Highest zone-center phonon (calculated without LO-TO splitting): calculated and measured

cubic spinel CoFe2O4. Measurements give 682 cm⁻¹ (cubic inverse spinel, powder, Raman spectroscopy). Calculations give 659 cm⁻¹ with r²SCAN+U.

Tl3AsS3 (R3m). Measurements give 357 cm⁻¹ (powder, 77 K, infrared absorption). Calculations give 342.9 cm⁻¹ with PBEsol and 355 cm⁻¹ with r²SCAN+rVV10.

FeSb2 (Pnnm). Experiment gives 277 cm⁻¹ (at 5 K, by infrared reflectance, on a single crystal), 276.9 cm⁻¹ (orthorhombic Pnnm, single crystal, 5 K, infrared reflectance), 269 cm⁻¹ (orthorhombic Pnnm, single crystal, 295 K, polarized infrared reflectance) and 269.1 cm⁻¹ (orthorhombic Pnnm, single crystal, 295 K, infrared reflectance). Calculations give 238.5 cm⁻¹ with vdW-DF, 269.7 cm⁻¹ with PET-OMat-S (machine-learned potential), 290.6 cm⁻¹ with PBEsol and 287.8 cm⁻¹ with r2SCAN.

WS2 (P63/mmc). In the lab it is 438.3 cm⁻¹ (powder, 300 K, infrared reflectance) and 438 cm⁻¹ (at 300 K, by infrared reflectance, on a pressed pellet). Calculations give 442.6 cm⁻¹ with r²SCAN+D3(BJ)-ATM, 439.5 cm⁻¹ with PET-OMAD-S+D3(BJ) (machine-learned potential), 434.3 cm⁻¹ with vdW-DF-cx, 442.5 cm⁻¹ with r²SCAN+rVV10, 443.2 cm⁻¹ with LDA, 436.1 cm⁻¹ with PET-OMat-S+D3(BJ) (machine-learned potential), 440.6 cm⁻¹ with LDA+SOC and 433.2 cm⁻¹ with optB86b-vdW.

DyAsO4 (I41/amd). Experiment gives 893 cm⁻¹ (polarised Raman). Calculations give 910 cm⁻¹ with r²SCANh and 890 cm⁻¹ with r2SCAN.

MgAl2O4 spinel. Measurements give 768 cm⁻¹ (cubic spinel, single crystal, confocal Raman) and 782 cm⁻¹ (cubic spinel, single crystal, Raman spectroscopy). Calculations give 774 cm⁻¹ with PBE0, 736 cm⁻¹ with PET-OMAD, harmonic, on a structure that the potential relaxed and DFT didn't, 745.8 cm⁻¹ with PBEsol, 761 cm⁻¹ with LDA, 745 cm⁻¹ with optB86b-vdW, 732 cm⁻¹ with PBE, 774 cm⁻¹ with HSE06 and 769.6 cm⁻¹ with r2SCAN.

GdCr3(BO3)4 (R32). In the lab it is 1325 cm⁻¹ (powder, IR absorption in KBr). Calculations give 1331 cm⁻¹ with r²SCAN+U.

LaSb3O9 (Cmcm). Experiment gives 860 cm⁻¹ (powder, FTIR absorption). Calculations give 864 cm⁻¹ with r2SCAN.

perovskite NdMnO3. In the lab it is 606.2 cm⁻¹ (polarized micro-Raman at room temperature). Calculations give 601 cm⁻¹ with r²SCAN+U.

KNaNbOF5 (P4/nmm). Experiment gives 975 cm⁻¹ (ATR infrared spectroscopy). Calculations give 978 cm⁻¹ with r2SCAN.

TeO2 (P43212). Measurements give 784 cm⁻¹ (alpha-TeO2 tetragonal, single crystal, polarized Raman). Calculations give 727 cm⁻¹ with PBE and 789.6 cm⁻¹ with PET-MAD-S 1.6 (machine-learned potential).

Ti2O3 (R-3c). In the lab it is 564 cm⁻¹ (298 K, Eg mode, Raman) and 567 cm⁻¹ (298 K, Eg mode, Raman). Calculations give 564.1 cm⁻¹ with LDA, 507.9 cm⁻¹ with GFN1-xTB (tight binding), 533 cm⁻¹ with PET-OMAD-S (machine-learned potential), 533.6 cm⁻¹ with PW91 and 550.5 cm⁻¹ with r2SCAN.